At the DFT-r2SCAN level, the Mn-Ni-Be compound MnNi2Be2 (P4/mmm) shows a cell volume per atom of 9.7 Å³/atom.
At the DFT-r2SCAN level, the Gd-Pt compound GdPt3 (Pm-3m) shows a cell volume per atom of 17.5 Å³/atom. When it is measured, the volume is 17.12 Å³/atom (diffraction).
At the GW (G₀W₀@r2SCAN) level, ReO3-type F3Sc (start: r²SCAN) shows a computed bandgap energy of 11.69 eV.
At the optB86b-vdW level, tetragonal BiBrO (P4/nmm) shows a ρ of 7.98 g/cm³ and an E_hull (compound itself excluded from the hull) of -92 meV atom⁻¹. As measured, BiBrO (P4/nmm) has a density of 8.08 g/cm³ (tetragonal, 298 K).
At the r2SCAN+U level, FeVWO7 (R3) shows an enthalpy of formation of -2.08 eV/atom.
At the DFT-HSE06 level, LiVCl3 (P6322) shows a magnetic moment per atom of 0.00 μB/atom.
At the r2SCAN+rVV10 level, N4Nb3O2Rb (C2/c) shows a magnetic moment per atom of 0.00 μB/atom.
At the r2SCAN+U level, the cesium cobalt iron oxide Cs3Co2Fe3O10 (I-42d) shows an enthalpy of formation of -1.50 eV/atom.
At the r2SCAN+U level, GeMnO4 (I41md) shows a ferromagnetic stabilization energy relative to the lowest competing magnetic order of -12 meV per magnetic atom.
At the DFT-r2SCAN level, CeFeSi-type GdGeTi shows an enthalpy of formation of -0.80 eV/atom.
At the DFT-r2SCAN level, the Ba-Au-Pb compound BaAuPb (P-6m2) shows a ρ of 9.46 g/cm³, an E_coh per atom of 3.48 eV/atom and an electronic DOS g(E_F) of 0.36 per eV per atom.
At the DFT-r2SCAN level, the tungsten rhenium boride W2ReB3 (Cmcm) shows a ρ of 15.88 g/cm³, an E_hull (compound itself excluded from the hull) of 101 meV atom⁻¹, an E_coh per atom of 7.28 eV/atom and an electronic DOS g(E_F) of 0.38 per eV per atom.